- monoclinic ZrHfLu2N2O4 (C2, no. 5): MACE-MPA-0+D3(BJ) (machine-learned potential) shear modulus (VRH average) 83.69 GPa, VRH-averaged elastic modulus E 216.8 GPa, Poisson's ratio (Voigt–Reuss–Hill average) 0.296, longitudinal acoustic velocity (polycrystalline average) 5.606 km s⁻¹, polycrystalline transverse sound velocity 3.020 km s⁻¹, ΘD (elastic) 428.2 K
- trigonal Ni2YP2 (P-3m1, no. 164): GGA-PBEsol D(E) averaged from about 0.2 eV below to about 0.2 eV above EF 0.694 states/eV per atom, Drude plasma energy ħω_p averaged over directions 4.753 eV, intraband plasma energy for polarisation parallel to the basal plane 4.797 eV, free-carrier plasma energy in the c direction 4.664 eV, orientation-averaged ρλ product 11.13 10⁻¹⁶ Ω m², basal-plane ρλ 10.55 10⁻¹⁶ Ω m²
- cubic magnesium hexafluorostannate (Fm-3m, no. 225): r²SCAN a-axis length 7.878 Å, crystallographic density Dx 3.492 g/cm^3, ⟨dNN⟩ 1.965 Å, shortest Mg–X distance (X in the first shell) 1.975 Å, maximum distance from Mg to its first-shell neighbors 1.975 Å
- orthorhombic Ga2InSbAs2 (Imm2, no. 44): LDA (remark: without LO-TO splitting) top zone-centre optical mode 249 cm-1
- Ti3Mn3IrRh2Sn3 (Imm2): r²SCAN Γ-point frequency of the computational cell's topmost phonon branch 281.1 cm-1, enthalpy of mixing ΔH_mix from the F-43m end members TiMnRhSn and TiMnIrSn -0.404 meV/atom
- orthorhombic Ti3VSi2Ge2 (Pmmm, no. 47): MACE-MPA-0 (machine-learned potential) enthalpy of formation -0.39 eV atom⁻¹
- orthorhombic Hf2PbCaO6 (Imm2, no. 44): GGA-PBEsol me* 0.52 m_e
- orthorhombic InAgPdCo (Pmmm, no. 47): r²SCAN lowest optical phonon frequency at Γ (imaginary shown as negative) 93.04 cm-1
- MgZn6Se5Te2 (R3m): GW (G0W0 from r2SCAN) computed energy band gap 1.62 eV
- trigonal Be5CaAs4 (P-3m1, no. 164): MVS me* 0.47 m_e
- tetragonal AgV (P4/nmm, no. 129), constrained to the TiAg lattice: r²SCAN net magnetization 0.55 Bohr magnetons per atom
- BaMg2P2O8 (P-3): PET-MAD-S 1.6 (machine-learned potential) bulk modulus B 72 GPa
- orthorhombic IrNbZr2 (Ama2, no. 40): PET-OMAD-S (machine-learned potential) atomic volume 18.3 Å³ per atom
- 2H-SiC (P63mc), -1.2% uniaxial strain along [1-100]: GGA-PBEsol total energy per atom referenced to zero strain 2.322 meV/atom, stress along the uniaxial loading direction (positive for tension) -5.782 GPa
- trigonal HgLiRbF6 (P312, no. 149), constrained to the KLiHgF6 lattice: HSE lowest optical phonon frequency at Γ (imaginary shown as negative) -725.0 cm-1
- rhombohedral BSiPN4 (R3, no. 146), biaxial ε∥ = +4.5%, (10-10) plane: sX-LDA computed smallest direct gap 5.280 eV
- tetragonal NbAg2LiSe4 (P-42m, no. 111): HSE atomic volume 30.7 Å³ per atom
- orthorhombic AgRbH2I4 (I222, no. 23): MN12-SX computed energy band gap 3.35 eV
- monoclinic CsH2N (Cm, no. 8), biaxial ε∥ = +2%, (100) plane: PET-MAD-S 1.6 (machine-learned potential) (remark: doubtful: it relaxed to a cell whose proportions differ from the given one's by over 8%) ⟨σ∥⟩ (tension positive) 0.367 GPa
- monoclinic Pb4SSe2Te (P2/m, no. 10): SCAN+rVV10 (remark: doubtful: it includes the strain energy of another functional's geometry) enthalpy of formation -0.50 eV atom⁻¹
- tetragonal AgCaPO4 (I-4, no. 82): AM05 average high-frequency dielectric constant 2.803, direction-averaged n(0) 1.674, optical birefringence (extraordinary minus ordinary) -0.015
- In4AsPSb2 (I-4), +2% uniaxial strain along [001]: MACE-MPA-0+D3(BJ) (machine-learned potential) total energy per atom referenced to zero strain 1.080 meV/atom, stress along the uniaxial loading direction (positive for tension) 0.578 GPa
- orthorhombic ordered Mg0.5Zn0.5O (Pmmn, no. 59), 8 GPa: r²SCAN computed smallest direct gap 3.950 eV; vs observed: Mg0.5Zn0.5O (alloy, P63mc): band gap = 4.5 eV (film)
- rhombohedral AlZr2B6 (R-3m, no. 166): r²SCAN D(E) averaged from about 0.4 eV below to about 0.4 eV above EF 0.155 states/eV per atom, shear modulus (VRH average) 192.7 GPa, VRH-averaged elastic modulus E 449.5 GPa, Γ-point frequency of the computational cell's topmost phonon branch 874.9 cm-1, enthalpy of mixing ΔH_mix from the P6/mmm end members ZrB2 and AlB2 59.03 meV/atom, Poisson's ratio (Voigt–Reuss–Hill average) 0.167
- monoclinic Cd4ZnBeTe6 (Cm, no. 8): HSE enthalpy of formation -0.57 eV atom⁻¹
- La4P3Se (I4/mmm): GGA-PBEsol lowest optical phonon frequency at Γ (imaginary shown as negative) 85.80 cm-1, phonon-limited basal-plane resistivity at room temperature 23.17 uOhm cm, phonon-limited electrical resistivity ρc at room temperature 26.33 uOhm cm, dimensionless electron–phonon coupling λel-ph 0.197, electron mean free path λ (300 K) 12.41 nm
- monoclinic Zn4Be2Se2TeS3 (Cm, no. 8): r2SCAN+SOC (remark: doubtful: it includes the strain energy of another functional's geometry) enthalpy of formation -0.85 eV atom⁻¹
- ScInAl2N4 (P2/m): MS2 (remark: doubtful) me* 0.57 m_e
- rhombohedral BiSbAs2 (R3m, no. 160), under uniaxial strain of +0.5% in the [1-100] direction: HSE06+D3(BJ) D(E) averaged from about 0.2 eV below to about 0.2 eV above EF 0.132 states/eV per atom, total energy per atom referenced to zero strain 0.171 meV/atom, stress along the uniaxial loading direction (positive for tension) 0.405 GPa
- YAlP2 (P3m1): r²SCAN enthalpy of formation -0.88 eV atom⁻¹
- rhombohedral SnLa2MgO6 (R-3, no. 148): r²SCAN static k value 42.9; vs observed: LaMg0.5Sn0.5O3 (alloy, P21/c): static permittivity = 20 (ceramic, microwave frequency)
- tetragonal BiTi2 (I4/mmm, no. 139), biaxial ε∥ = +3%, (100) plane: GGA-PBEsol (remark: without LO-TO splitting) top zone-centre optical mode 283 cm-1